Simulation summary

In experiments on InP (F-43m), the volume is 25.27 Å³/atom (diffraction). Calculations on zinc-blende InP [F-43m] with r2SCAN+D4 yield an atomic volume of 25.5 Å³ per atom.

As measured, CuAl2O4 (Fd-3m) has a volume of 9.33 Å³/atom (diffraction). With LAK, we obtain for CuAl$_2$O$_4$ [Fd$\bar{3}$m] an atomic volume of 9.6 Å³ per atom.

Measurements on UAs2 (P4/nmm) find a volume of 21.15 Å³/atom (diffraction). With MACE-MPA-0 (a learned potential that was trained on PBE), at its own relaxed structure and not DFT's, we obtain for UAs2 [P4/nmm] an atomic volume of 21.2 Å³ per atom.

In experiments on LuRh2 (Fd-3m), the volume is 16.99 Å³/atom (diffraction). Calculations on LuRh$_2$ Laves phase with DFT-LDA yield an atomic volume of 16.2 Å³ per atom.

In experiments on Li2Te (Fm-3m), the volume is 22.93 Å³/atom (diffraction). Calculations on antifluorite Li$_2$Te with PET-MAD (a learned potential that was trained on r2SCAN), at its own relaxed structure and not DFT's yield an atomic volume of 22.8 Å³ per atom.

With BEEF-vdW, we obtain for Na$_2$CdSnS$_4$ [C2] an atomic volume of 27.9 Å³ per atom.

As measured, MoF5 (C2/m) has a volume of 14.65 Å³/atom (diffraction). With revPBE, we obtain for MoF$_5$ [C2/m] (remark: it relaxed far from the starting structure) an atomic volume of 26.1 Å³ per atom.

When Ni4B3 (Pnma) is measured, the volume is 8.36 Å³/atom (diffraction). Calculations on Ni4B3 [Pnma] with MS2 yield an atomic volume of 8.2 Å³ per atom.

In experiments on NaInTe2 (I4/mcm), the volume is 31.53 Å³/atom (diffraction). With PBE+D3, we obtain for NaInTe$_2$ [I4/mcm] an atomic volume of 29.8 Å³ per atom.

As measured, CsMnBr3 (P63/mmc) has a volume of 32.76 Å³/atom (diffraction). With vdW-DF3-opt2, we obtain for CsMnBr3 [P63/mmc] an atomic volume of 31.0 Å³ per atom.

In experiments on PtS (P42/mmc), the volume is 18.36 Å³/atom (diffraction). Calculations on cooperite (PtS) with HSEsol yield an atomic volume of 18.2 Å³ per atom.

Experimentally, RbOs2O6 (Fd-3m) has a volume of 14.34 Å³/atom (2 K, diffraction). Calculations on RbOs$_2$O$_6$ β-pyrochlore with AM05 yield an atomic volume of 14.4 Å³ per atom.

When GaN (P63mc) is measured, the volume is 11.52 Å³/atom (diffraction). Calculations on zinc-blende GaN [F-43m] with DFT (PBE) yield an atomic volume of 11.8 Å³ per atom.

With PBE+D3, we obtain for L12 Mn$_3$Ir an atomic volume of 12.1 Å³ per atom.

As measured, CuS (P63/mmc) has a volume of 16.96 Å³/atom (295 K, diffraction). With r2SCAN meta-GGA, we obtain for covellite CuS an atomic volume of 16.8 Å³ per atom.

As measured, K2CuGa3Se6 (C2/c) has a volume of 26.18 Å³/atom (293 K, diffraction). With BEEF-vdW, we obtain for K$_2$CuGa$_3$Se$_6$ [C2/c] an atomic volume of 28.0 Å³ per atom.

Calculations on NaTl-type LiAl with HSE06 hybrid DFT yield an atomic volume of 15.9 Å³ per atom.

Experimentally, LaOBr (P4/nmm) has a volume of 21.07 Å³/atom (diffraction). With rVV10, we obtain for LaOBr [P4/nmm] an atomic volume of 21.9 Å³ per atom.

In the lab, BiCdO2Cl (P21/m) shows a volume of 18.65 Å³/atom (293 K, diffraction). Calculations on BiCdO$_2$Cl [P2$_1$/m] with rev-vdW-DF2 yield an atomic volume of 19.1 Å³ per atom.

As measured, Li2Se (Fm-3m) has a volume of 18.05 Å³/atom (diffraction). With HSE06+D3, we obtain for antifluorite Li$_2$Se an atomic volume of 16.3 Å³ per atom.

Experimentally, BiTaO4 (Pnna) has a volume of 13.72 Å³/atom (diffraction). Calculations on α-BiTaO$_4$ with vdW-DF2 yield an atomic volume of 15.0 Å³ per atom.

With RPBE, we obtain for BaV6O11 [P63/mmc] an atomic volume of 11.2 Å³ per atom.

When SnSe2 (P-3m1) is measured, the volume is 25.73 Å³/atom (diffraction). With r2SCAN meta-GGA, we obtain for 1T-SnSe$_2$ [P$\bar{3}$m1] an atomic volume of 27.7 Å³ per atom.

Experimentally, YGa (Cmcm) has a volume of 23.79 Å³/atom (diffraction). With PBE0, we obtain for YGa [Cmcm] an atomic volume of 24.0 Å³ per atom.

Experimentally, Mo3Si (Pm-3n) has a volume of 14.64 Å³/atom (diffraction). Calculations on A15 Mo$_3$Si with rev-vdW-DF2 yield an atomic volume of 14.6 Å³ per atom.

Experiment gives PrFe4P12 (Im-3) a volume of 14.03 Å³/atom (diffraction). With PBE0, we obtain for filled skutterudite PrFe$_4$P$_{12}$ an atomic volume of 13.7 Å³ per atom.

When Ca2N (R-3m) is measured, the volume is 24.02 Å³/atom (298 K, diffraction). With vdW-DF3-opt2, we obtain for Ca$_2$N [R$\bar{3}$m] an atomic volume of 23.2 Å³ per atom.

Experimentally, NaMgF3 (Pnma) has a volume of 11.20 Å³/atom (175 K, diffraction). Calculations on neighborite (NaMgF$_3$) with DFT-LDA yield an atomic volume of 10.6 Å³ per atom.

When RbTi2(PO4)3 (R-3c) is measured, the volume is 12.97 Å³/atom (295 K, diffraction). Calculations on NZP-type RbTi$_2$(PO$_4$)$_3$ with vdW-DF2 yield an atomic volume of 13.9 Å³ per atom.

When InSb2Se4Br (C2/m) is measured, the volume is 27.35 Å³/atom (293 K, diffraction). Calculations on InSb$_2$Se$_4$Br [C2/m] with DFT-LDA yield an atomic volume of 25.9 Å³ per atom.

With r2SCAN+rVV10, we obtain for (NH4)6Sb4(SO4)3F12 [P3] an atomic volume of 9.9 Å³ per atom.

Measurements on RbSc(SeO3)2 (P63mc) find a volume of 16.57 Å³/atom (298 K, diffraction). With r2SCAN+D3, we obtain for RbSc(SeO$_3$)$_2$ [P6$_3$mc] an atomic volume of 16.3 Å³ per atom.